Computed values

We ran PBE on FePt2Ni in P4/mmm (+3% biaxial strain in the (110) plane, other dimensions held) (remark: doubtful) and found that its mean Fermi velocity is 3.144 10⁵ m/s.
When RhCuAl4 in P4/mmm is calculated with SevenNet-l3i5 (machine-learned potential), the energy of formation is -0.44 eV per atom.
When GeSiO4 in C222_1 is calculated with PBE, the density is 2.847 g/cm³, the mean distance to the nearest neighbour is 1.675 Å, the lattice constant a is 10.13 Å, the lattice constant b is 10.14 Å, the lattice constant c is 7.481 Å and the mean distance from the Ge site to its 4 nearest neighbours is 1.761 Å.
We ran r2SCAN on MnFe3Ni12 in P4/mmm and found that its net moment is 1.34 μB per atom.
When TiFeO2F2 in C2/c is calculated with PBE+U, the computed gap between filled and empty bands at the mesh's k-points, which can be wider than the band gap (0 if under 0.1 eV) is 2.65 eV.
As measured, GeTe (R3m) has an optical gap of 0.8 eV (crystalline, approximate absorption edge, probably Burstein-shifted above the true gap). We ran HSE06 on cubic germanium(II) telluride and found that its computed band gap is 0.35 eV.
We ran PBEsol on TaNb7P8 in P2/m and found that its density of states within about 0.4 eV of the Fermi level is 0.706 states/eV per atom.
We ran PBE on tetragonal K2SnCl6 in P4/mnc (+1.2% biaxial strain in the (001) plane) and found that its strain normal to the (001) plane is -1.052 %.
When La2FeAlO6 in P4/mmm is calculated with LDA, the density of states within about 0.2 eV of the Fermi level is 0.263 states/eV per atom and the spin polarisation near the Fermi level is -56.76 %.
When Ga3P2As in P3m1 (on the lattice of In3P2As) is calculated with MACE-MPA-0 (machine-learned potential), the shear modulus (Hill average) is 27.36 GPa, the Young's modulus (Hill average) is 53.59 GPa, the elastic constant C11 is 55.31 GPa, the elastic constant C12 is -0.41 GPa, the elastic constant C13 is -3.91 GPa and the elastic constant C33 is 60.29 GPa.
Measurements on BP (zinc blende, F-43m) find a highest zone-centre phonon of 794 cm⁻¹ (300 K, Raman scattering). When wurtzite BP in P63mc is calculated with LAK (remark: without LO-TO splitting), the top optical phonon is 824 cm⁻¹.
We ran HSE06@PBE on WMoSe3Te in P3m1 (biaxially strained by -0.8% in the (0001) plane) and found that its computed smallest direct gap is 1.630 eV.